compound & space group & case & experiment & theory & remark & result \\
\hline
tetragonal Ta$_2$Ru$_3$In & P4/mmm, No. 123 & - & - & DFT-HSE06 & - & electronic DOS in a window of about ±0.2 eV centered on the Fermi energy 0.439 states/eV per atom \\
SiGe3S4Se4 & Imm2 & - & - & HSE06+D3(BJ) & - & ΔH$_f$ -0.45 eV/atom \\
trigonal TaNb$_4$CN$_4$ & P3m1, No. 156 & - & - & DFT-PBEsol & - & elastic stiffness c33 816.7 GPa; elastic stiffness c44 198.9 GPa; VRH Poisson's ratio 0.241; longitudinal acoustic velocity (polycrystalline average) 7.961 km s⁻¹; v$_t$ (polycrystal) 4.653 km s⁻¹; Debye temperature (elastic) 695.9 K \\
monoclinic BaSiS$_3$ & C2/m, No. 12 & on the lattice of BaSiSe3 & - & DFT-HSE06 & - & average distance from each atom to its closest neighbor 2.336 angstrom; avg. 1NN shell distance (S site) 2.134 angstrom \\
alpha-V$_2$O$_5$ & Pmmn, No. 59 & +4.5% uniaxial strain along [010], other dimensions held & - & DFT-r2SCAN & - & average distance from each atom to its closest neighbor 1.693 angstrom; shortest V nearest-neighbour distance 1.573 angstrom; longest V bond length in the first coordination shell 2.115 angstrom \\
cubic ScNiSn & F-43m, No. 216 & - & - & DFT-PBEsol & - & ΔH$_f$ -0.66 eV/atom \\
hexagonal Mg$_3$AuGa$_3$Ge$_2$ & P-62m, No. 189 & - & - & MACE-MPA-0 (machine-learned potential) & without LO-TO splitting & highest-frequency Γ mode without LO–TO splitting 186 cm-1 \\
trigonal ScZrSnC & P-3m1, No. 164 & - & - & DFT-HSE06 & - & electronic DOS in a window of about ±0.2 eV centered on the Fermi energy 0.366 states/eV per atom; Hill-averaged shear modulus G$_H$ 78.23 GPa; Young's modulus E in the Hill approximation 192.5 GPa; elastic stiffness c11 231.5 GPa; elastic stiffness c12 73.41 GPa; elastic stiffness c13 59.59 GPa \\
orthorhombic MoTi$_3$CN & Amm2, No. 38 & - & - & DFT-r2SCAN & - & calculated E$_g$ 0.00 eV \\
monoclinic ZnCdSn$_3$O$_8$ & Cm, No. 8 & - & - & WC & doubtful & hole eff. mass (directional harmonic avg.) 2.675 m₀ \\
beta-CuCNS & R3m & - & CuCNS (rhombohedral beta-CuCNS, R3m): smallest direct gap 3.84 eV (film, UV-vis absorption) & DD-RSH-CAM & - & calculated smallest direct gap 4.879 eV \\
trigonal Sn$_2$Mo$_2$SSe$_7$ & P3m1, No. 156 & - & - & rVV10 & - & cell volume per atom 23.5 Å³/atom \\
rhombohedral B$_5$Bi$_2$As$_2$Sb & R3m, No. 160 & +2% biaxial strain in the (0001) plane & - & r2SCAN+SOC & doubtful: the gap is so narrow that the bands may be crossed or inverted & calculated E$_g$ 0.05 eV \\
tetragonal KNa$_3$S$_2$ & P-4m2, No. 115 & - & - & PET-OMat-S (machine-learned potential) & - & lowest q = 0 optical phonon frequency ν$_{opt}$ (minus sign if imaginary) 77.37 cm-1 \\
monoclinic SrHfV$_2$O$_8$ & C2/m, No. 12 & +0.75% uniaxial strain along [001] & - & DFT-PBEsol & - & static dielectric constant 14.4 \\
tetragonal Ag$_2$BiGaSe$_4$ & I-4, No. 82 & - & - & PET-MAD-S 1.6 (machine-learned potential) & - & ΔH$_f$ -0.35 eV/atom \\
tetragonal BeCdSn$_2$P$_4$ & I-4, No. 82 & - & - & DFT-r2SCAN & - & lowest q = 0 optical phonon frequency ν$_{opt}$ (minus sign if imaginary) 81.65 cm-1; orientation-averaged phonon thermal conductivity at 300 K 18.14 W/(m·K); phonon thermal conductivity κ$_{ph}$ in the plane normal to c at 300 K 18.62 W/(m·K); lattice thermal conductivity κ$_L$ along c at 300 K 17.18 W/(m·K); directionally averaged lattice thermal conductivity at 300 K without isotope scattering 19.50 W/(m·K) \\
hexagonal MoAs$_2$ & P-6m2, No. 187 & on the lattice of CrAs2 & - & MACE-MPA-0 (machine-learned potential) & doubtful: it relaxed to a cell whose proportions differ from the given one's by over 8%; without LO-TO splitting & highest-frequency Γ mode without LO–TO splitting 363 cm-1 \\
tetragonal TlNa$_2$CuO$_2$ & I4mm, No. 107 & - & - & TASK & - & m$_e$* 0.44 m₀ \\
orthorhombic Ba$_4$PBr$_5$ & Immm, No. 71 & - & - & DFT-PBEsol & - & cell volume per atom 38.2 Å³/atom \\
tetragonal AgCu$_2$AsTe$_4$ & I-42m, No. 121 & +1.6% biaxial strain in the (001) plane & - & DFT-HSE06 & doubtful & calculated smallest direct gap 0.284 eV \\
Hf2TaSe4Te2 & P3m1 & -0.5% uniaxial strain along [1-100] & - & HSE06+D3(BJ) & - & calculated E$_g$ 0.00 eV \\
monoclinic Ag$_2$PbBr$_4$ & C2/m, No. 12 & +1.5% biaxial strain in the (010) plane & - & RS-DDH & - & calculated E$_g$ 4.08 eV \\
Rh4Sn7Pb & P-43m & - & - & DFT-PBEsol & - & v$_t$ (polycrystal) 1.916 km s⁻¹; Debye temperature (elastic) 231.4 K \\
rhombohedral InVO$_2$ & R-3m, No. 166 & +1.5% shear strain between [0001] and [1-100] & - & DFT-r2SCAN & - & magnetic moment 0.46 μB/atom \\
H4SnNCl3 & R3 & - & - & r2SCAN+D3(BJ) & without LO-TO splitting & highest-frequency Γ mode without LO–TO splitting 3433 cm-1 \\
tetragonal YZnCuSi$_2$ & I-4m2, No. 119 & - & - & r2SCAN-L & - & ΔH$_f$ -0.44 eV/atom \\
monoclinic Cs$_2$WO$_2$S$_2$ & C2/c, No. 15 & - & - & DFT-PBEsol & - & cell volume per atom 28.4 Å³/atom \\
pyrite-type OsO$_2$ & - & - & OsO2 (P42/mnm): volume 10.75 Å³/atom (diffraction) & DFT-HSE06 & - & cell volume per atom 9.5 Å³/atom \\
NiAs-type MgTe & P63/mmc & +1.5% shear strain between [1-100] and [11-20] & unstrained MgTe (phase not stated): band gap 3.49 eV & DSH & - & calculated E$_g$ 1.68 eV \\
monoclinic RbVI$_6$ & C2/m, No. 12 & - & - & WC & - & electronic DOS in a window of about ±0.2 eV centered on the Fermi energy 0.853 states/eV per atom; spin polarization near E$_F$ 57.10 %; largest single-site spin moment (m$_{max}$) 1.184 μB \\
rhombohedral MgLu$_2$IrO$_6$ & R-3, No. 148 & - & - & vdW-DF & - & magnetic moment 0.09 μB/atom \\